At the GGA-PBEsol level, tetragonal ordered TiRhAs0.5P0.5 (space group P-4m2) shows a Θ_D (elastic) of 393.4 K.
According to HSE06 hybrid DFT, CdHgZn3S3Te2 (space group Cm) has a crystallographic density D_x of 5.623 g/cm³, a nearest-neighbor distance averaged over all atoms of 2.458 Å, an a-axis lattice constant of 13.76 Å, a lattice constant b of 4.162 Å, a lattice parameter c of 10.20 Å and a conventional unit cell angle β of 119.5 °.
According to r2SCAN meta-GGA, Cu2ZrSTe2 (space group C2/m) has a V/N of 23.6 A^3/atom.
According to r2SCAN meta-GGA, cubic Sn6SiS4O4 (space group F-43m) (remark: doubtful: it includes the strain energy of another functional's geometry) has a mixing enthalpy with respect to F-43m Sn6SiO8 and F-43m Sn6SiS8 of 94.77 meV per atom.
At the HSE06 hybrid DFT level, monoclinic Al3BN2Sb2 (space group Cm) shows a formation enthalpy of -0.24 eV/atom.
According to HSE06 hybrid DFT, Ni2Ga2Al (space group P-3m1) (-0.5% biaxial strain in the (0001) plane) has a minimum optical phonon frequency ω_min at the Γ point (imaginary modes negative) of 158.1 cm^-1.
According to r2SCAN+rVV10, hexagonal boron nitride (BN) (space group P-6m2) has an a-axis lattice constant of 2.500 Å, a crystallographic density D_x of 2.340 g/cm³, a nearest-neighbor distance averaged over all atoms of 1.444 Å, a minimum distance from B to its nearest neighbors of 1.444 Å and a maximum first-shell B–neighbour separation r_max of 1.444 Å. Experimentally, BN (P-6m2) has a = 2.504, c = 6.674 Å (α-BN, graphite type). Experimentally, BN (cubic, F-43m) has a density of 3.48 g/cm³ (theoretical full density).
At the r2SCAN meta-GGA level, vacancy-ordered double perovskite caesium hafnium chloride shows an ε(0) of 5.8.
According to SevenNet-0+D3(BJ) (machine-learned potential), orthorhombic ScInO3 (space group Pnma) has a formation enthalpy of -2.56 eV/atom.
At the revM06 level, Rb2GeSeTe (space group P21/m) shows a computed energy band gap of 2.66 eV.
At the DFT-LDA level, trigonal antimony selenide bromide (SbSeBr) (space group P3m1) shows a computed energy band gap of 0.69 eV. As measured, SbSeBr (SbSI type, Pnma) has a band gap of 1.84 eV.
According to r2SCAN meta-GGA, orthorhombic dialuminum tritelluride (Al2Te3) (space group Imm2) has a crystallographic density D_x of 4.433 g/cm³, a nearest-neighbor distance averaged over all atoms of 2.597 Å, an a-axis lattice constant of 4.194 Å, a lattice constant b of 12.68 Å, a lattice parameter c of 6.151 Å and a mean first-shell distance at the Te site of 2.641 Å. In the lab, Al2Te3 (phase not stated) shows a density of 4.5 g/cm³ (300 K).
According to r2SCAN meta-GGA, orthorhombic Pb3Ge5 (space group Amm2) ((010) in-plane biaxial strain of +0.75%) has an a-axis lattice constant of 4.392 Å, a lattice constant b of 8.552 Å, a lattice parameter c of 12.68 Å, a crystallographic density D_x of 6.864 g/cm³, a nearest-neighbor distance averaged over all atoms of 2.609 Å and a minimum distance from Pb to its nearest neighbors of 2.697 Å.
At the HSE06 hybrid DFT level, Cs2TeI4 (space group I4/mmm) shows an a-axis lattice constant of 8.687 Å, a lattice parameter c of 10.31 Å, a crystallographic density D_x of 3.846 g/cm³ and a nearest-neighbor distance averaged over all atoms of 3.268 Å.
According to PET-OMAD-S+D3(BJ) (machine-learned potential), orthorhombic ordered NaIn0.5Ga0.5H2 (space group Amm2) has a bulk modulus B_0 of 22 GPa.
According to GGA-PBEsol, tetragonal BaAg2P2 (space group I4/mmm) (using the BaCu2P2 cell parameters) has a minimum optical phonon frequency ω_min at the Γ point (imaginary modes negative) of 100.6 cm^-1.
At the MS-B86bl level, rhombohedral Sc2SnS (space group R-3m) shows a DOS within ~0.2 eV of E_F of 0.642 states/eV per atom and a mean carrier speed at the Fermi energy of 3.786 10⁵ m/s.
According to r2SCAN+D3(BJ), monoclinic InAlS3 (space group C2/m) has a formation enthalpy of -0.99 eV/atom.
At the GGA-PBEsol level, monoclinic silver indium disulfide (AgInS2) (space group C2/m) (remark: doubtful: it relaxed to a cell whose proportions differ from the given one's by over 8%) shows an average electronic part of the relative permittivity of 7.206 and an orientationally averaged refractive index in the long-wavelength limit of 2.684. Experimentally, AgInS2 (chalcopyrite, I-42d) has a refractive index of 2.5.
According to HSE06 hybrid DFT, monoclinic ordered Zn0.25Cd0.75Se0.25S0.5Te0.25 (space group Cm) has a computed energy band gap of 1.05 eV.
At the r2SCAN meta-GGA level, PtRuNi2Si2 (space group P4mm) shows a DOS within ~0.4 eV of E_F of 0.707 states/eV per atom.
According to rev-vdW-DF2, CdI2-type stannic selenide has a minimum optical phonon frequency ω_min at the Γ point (imaginary modes negative) of 119.5 cm^-1, a Tr(κ_L)/3 at 300 K of 4.875 W m⁻¹ K⁻¹, a κ_L perpendicular to c at 300 K of 6.716 W m⁻¹ K⁻¹, a lattice contribution to the c-axis thermal conductivity at 300 K of 1.192 W m⁻¹ K⁻¹ and a Tr(κ_L)/3 at 300 K with zero isotopic mass variance of 4.947 W m⁻¹ K⁻¹. As measured, it has a thermal conductivity of 6.9 W/(m K) (single crystal, in the basal plane, 300 K, laser flash) and a thermal conductivity of 0.9 W/(m K) (single crystal, along c, 300 K, laser flash).
At the PBEsol0 level, CdYAsSe (space group R3m) shows a computed energy band gap of 2.30 eV.
At the HSE06+D3 level, rhombohedral ZnPS3 (space group R-3) shows a computed energy band gap of 3.33 eV. As measured, ZnPS3 (C2/m) has an optical gap of 3.4 eV.